Crystal & Symmetry & System & experimental value & Functional & Result \\
\hline
BiBr$_4$O$_4$Y$_3$ & P4mm, tetragonal & - & - & r2SCAN+rVV10 & bulk modulus 41 GPa \\
CrF$_6$MgRb$_2$ & Cmmm, orthorhombic & - & - & r2SCAN+U & maximum atomic magnetic moment μ$_{max}$ 3.12 Bohr magnetons; net magnetization 0.00 T; energy by which FM order is favored over the best competing order -2 meV per magnetic atom \\
BaCd$_6$Li$_3$ & P6/mmm, hexagonal & - & - & r2SCAN & net magnetic moment μ 0.0 μ_B/atom \\
CaNb$_2$O$_6$Sr & R3, rhombohedral & - & - & PBEsol & average volume per atom 13 A^3/atom \\
La$_2$MnO$_6$V & C2/m, monoclinic & double counting: following, kelvin: 600 & - & PBEsol+DMFT at 600 K & relative spectral weight of the magnetic ions at the poorer edge of that gap 80 % \\
Re$_2$SSe$_3$ & P$\bar{1}$, triclinic & - & - & r2SCAN & electronic dielectric permittivity ε$_{el}$ (r2SCAN meta-GGA) 11.58 \\
cubic InKRb2F6 & - & - & - & DD-r2SCANH with spin-orbit coupling & E$_g$^dir − E$_g$ (DD-r2SCANH) 0.30 eV \\
PbFCl-type BrFSr & - & - & - & HSE06 & calculated direct gap E$_g$^dir 6.46 eV \\
BiO$_4$V & Cmcm, orthorhombic & - & BiO4V (Pbcn): volume 13.44 Å³/atom (diffraction) & PBE & average volume per atom 12 A^3/atom \\
La4Co4O11 & Pm & - & - & r2SCAN & ΔE$_f$ -2.5 eV atom⁻¹ \\
CaRh$_3$Si$_2$ & P6/mmm, hexagonal & - & - & r2SCAN & average volume per atom 16 A^3/atom \\
SrLu2HfO6 & P21 & - & - & HSE06 & calculated direct gap E$_g$^dir 5.50 eV \\